Cu5Ge (C2/m) by r²SCAN => theoretical density 8.94 g/cm^3, energy above the convex hull of competing phases 23 meV/atom, atomization energy per atom 3.87 eV per atom, DOS at EF 0.26 per eV per atom
Sn4TiGe3O12 (P-1) by r²SCAN => ion-clamped dielectric constant (r²SCAN) 4.40
InY3O6 (R-3) by r²SCAN => computed energy band gap 4.23 eV; vs measured: Y1.5In0.5O3 (alloy, Ia-3): band gap = 4.7 eV (film, UV-vis transmission)
Zr14NbAg2Hg2Sn (P42/m) by r2SCAN+rVV10 => E_f -0.17 eV per atom
silicon carbide (Ima2) by HSE06 => E_f -0.20 eV per atom; vs measured: SiC (phase not stated): formation enthalpy = -15.2 kcal/mol
Mg3TeSe2 (P-3m1) by r²SCAN => ion-clamped dielectric constant (r²SCAN) 6.42
2H-MoS2 (P63/mmc), interstitial H by the study of a defect in HSE06 (with r2SCAN+rVV10's lattice and size correction) => HSE06 defect acceptor level above the VBM 1.31 eV, HSE06 energy separation between the deepest defect level and the nearest band edge 0.40 eV, depth of the hydrogen interstitial donor level below the conduction band edge, from HSE06 0.40 eV, E_f(H_i⁺, EF = E_VBM) from HSE06 referenced to H2(g) 1.36 eV
LuAsO3 (Pnma) by HSE06 => computed minimum direct band gap 4.45 eV, theoretical density 7.45 g/cm^3, energy above the convex hull of competing phases 86 meV/atom